First-principles data

- Nb5CN4 (I4/m), (110)-oriented surface, 19.7 Å thin film: DFT (PBE) (remark: doubtful: it includes the strain energy of another functional's geometry) surface formation energy 1.48 J m⁻²
- palladium nickel silicide PdNiSi2, (010) slab, film thickness ~11 Å, plane indexed on the ordered lattice, Ge replacing the outermost Si atoms: DFT (PBEsol) electron work function 4.67 eV
- Fe2PtPd (Pmmm), (110) surface, 8.7 Å film: PW91 theoretical electronic band gap 0.00 eV
- rubidium silver fluoride RbAgF3 (Pm-3m), neutral vacant Rb site, 35-atom supercell, referenced to the pure elements: DFT-LDA formation enthalpy 4.73 eV
- SnSiGe2 (P3m1), Sb substituting for Ge (next to 1 Ge and 3 Sn), 1 in 18: r2SCAN+rVV10 average DOS within approximately ±0.4 eV of the Fermi level 0.137 states/eV per atom
- zinc-blende InP (F-43m), (110) surface, 4.2 Å film: DFT (PBE) ionization potential (IP) 5.40 eV [lab value: ionisation energy = 5.69 eV (zincblende, (110) face, 300 K, photoemission)]
- tin silicide SnSi5 (I-4m2): DFT (PBEsol) unit cell dimension a 3.969 Å, lattice parameter c 16.90 Å
- Ru2Cu3Al5 (C2/m), Ge substituting for Al (next to 6 Al, 4 Cu and 4 Ru), 10% Ge: DFT (PBEsol) average DOS within approximately ±0.4 eV of the Fermi level 0.308 states/eV per atom
- AgZn3 (P-6m2), (11-20) surface, 4.3 Å film: DFT (PBE) theoretical electronic band gap 0.00 eV [lab value: bulk Ag0.25Zn0.75 (alloy, P63/mmc): band gap = 0 eV (a metal, no gap)]
- GeCr2SiTe6 (R3), sheet, 2 layers: rVV10 cleaving energy 0.38 J m⁻²
- WSSe (P-3m1), ultrathin sheet, 3-layer slab: DFT-LDA cleaving energy 0.20 J m⁻²
- NbWSe2Te2 (P3m1), vanadium dopant on a W site, on 1 of 4 sublattice sites: MACE-MPA-0 (machine-learned potential) (remark: doubtful: it includes the strain energy of another functional's geometry) energy of substitution -0.31 eV
- BiSb3SeTe5 (Cm), (010)-oriented surface, 6.4 Å thin film: r2SCAN meta-GGA (remark: doubtful: it includes the strain energy of another functional's geometry) surface formation energy 0.29 J m⁻²
- cobalt copper silicide CoCuSi2 (Pmc21), (010)-oriented surface, 16.9 Å thin film: DFT (PBEsol) average DOS within approximately ±0.2 eV of the Fermi level 0.433 states/eV per atom
- CuAu-I-type Ga2AsSb, Si dopant on a Ga site, on 1 of 16 sublattice sites: DFT (PBEsol) unit cell dimension a 4.185 Å, lattice parameter c 5.903 Å, average distance from the impurity site to the 4 nearest atoms 2.518 Å, relative change in volume per atom 0.371 %
- SnC (P63mc), (10-10) surface, 6.2 Å film, hydrogen-capped: DFT (PBEsol) distance between the slab's top and bottom atomic planes, not counting H 5.110 Å, smallest separation between two non-hydrogen atoms 2.158 Å
- Pb2SSe (P4mm): LAK theoretical electronic band gap 0.78 eV [lab value: PbS0.5Se0.5 (alloy, Fm-3m): band gap = 0.33 eV (300 K)]
- intermetallic ScVSn2 (Pmn21), (100)-oriented surface, 6.4 Å thin film: r2SCAN meta-GGA average DOS within approximately ±0.2 eV of the Fermi level 0.639 states/eV per atom
- intermetallic Ag5InSn2 (Pmm2), Ga dopant on a Sn site (site 2 of 2), with 25% gallium: DFT (PBE) average DOS within approximately ±0.4 eV of the Fermi level 0.309 states/eV per atom
- Na4SbVAs4 (I222): DFT (PBE) lowest zone-center optical phonon frequency (negative if imaginary) 52.30 1/cm
- manganese antimonide Mn2Sb (P4/nmm), (100)-oriented surface, 7.7 Å thin film: DFT (PBEsol) (remark: not the ground state; doubtful: the cells may differ in a second way, such as a distortion that only some of them made, so their differences needn't come from the stated change) average DOS within approximately ±0.2 eV of the Fermi level 0.883 states/eV per atom, spin polarization ratio near the Fermi energy -10.23 %, max. atomic spin moment m_s 3.335 μ_B
- TiMo3Al2C2 (P3m1), neutral Al-on-Mo antisite (site 2 of 3), 32-atom cell, from the pure elements: DFT (PBEsol) formation enthalpy 1.02 eV
- calcium cadmium bismuth oxide CaCdBi4O12 (Pm), neutral vacant O site (site 6 of 8), 36 atoms/cell: HSEsol theoretical largest E_g near the Fermi energy 1.067 eV, theoretical energy gap between occupied and unoccupied states 1.067 eV
- tungsten molybdenum silicide W2MoSi6 (C2/m), (100)-oriented surface, 15.7 Å thin film: DFT (PBE) average distance from each atom to its closest neighbor 2.581 Å, separation of the film's two opposite outermost atomic planes 14.29 Å, shortest interatomic contact 2.533 Å
- Zn2AsBr (R3m): SevenNet-0 (machine-learned potential) volume 27.2 Å³/atom
- L12 Fe3Pt, (111)-oriented surface, 8.6 Å thin film: DFT (PBE) average DOS within approximately ±0.2 eV of the Fermi level 1.197 states/eV per atom, spin polarization ratio near the Fermi energy -77.98 %, max. atomic spin moment m_s 2.905 μ_B
- RuNiGe2 (Pmn21), (010) surface, 16.8 Å film: DFT (PBEsol) electron work function 4.58 eV
- In2Al3As5 (Imm2), (100) surface, 4.1 Å film: MS2 ionization potential (IP) 5.63 eV
- GaAlNP (P3m1), (11-20)-oriented surface, 6.9 Å thin film: DFT-LDA average distance from each atom to its closest neighbor 1.999 Å, separation of the film's two opposite outermost atomic planes 6.353 Å, shortest interatomic contact 1.771 Å
- MoSTe (Cm), ultrathin sheet, layer count 1: MACE-MPA-0+D3(BJ) (machine-learned potential) cleaving energy 0.52 J m⁻²
- cinnabar-type HgTe, (10-10)-oriented surface, 15.1 Å thin film: HSE06@PBE theoretical minimum direct band gap 1.381 eV [lab value: bulk HgTe (F-43m): band gap = 0.0 eV (300 K)]
- Cu2Sb-type MnAlGe, (001)-oriented surface, 11.7 Å thin film: PW91 (remark: doubtful: it includes the strain energy of another functional's geometry) surface formation energy 1.21 J m⁻²